Simulation summary

Calculations on cubic O3PbV (spins alternating (110) planes) with DFT-PBE yield a net spin moment of 0.00 Bohr magnetons per atom.

Calculations on CoMnNiPd (#25) (-3% biaxial strain in the (001) plane) with WC yield a net spin moment of 1.55 Bohr magnetons per atom.

With WC, we obtain for A15 vanadium-gallium (spins alternating (111) planes) a net spin moment of 0.00 Bohr magnetons per atom.

With vdW-DF-C09, we obtain for Cu2IrNi2 (#139) a net spin moment of 0.22 Bohr magnetons per atom.

With DFT-r2SCAN, we obtain for Fe3Pt (#123) (on the lattice of Fe3Co) a net spin moment of 2.22 Bohr magnetons per atom. Measurements on unstrained Fe0.75Pt0.25 (Pm-3m) find a saturation moment per atom of 2.15 μB.

Calculations on Bi5K4MnRb2 (#59) with DFT-PBE yield a net spin moment of 0.37 Bohr magnetons per atom.

With DFT-PBEsol, we obtain for GaLa2O6Ti (#123) (at 15 GPa) a net spin moment of 0.06 Bohr magnetons per atom.

With DFT-PBEsol, we obtain for BCoFe (#69) (+1.5% shear strain between [010] and [100]) a net spin moment of 0.91 Bohr magnetons per atom.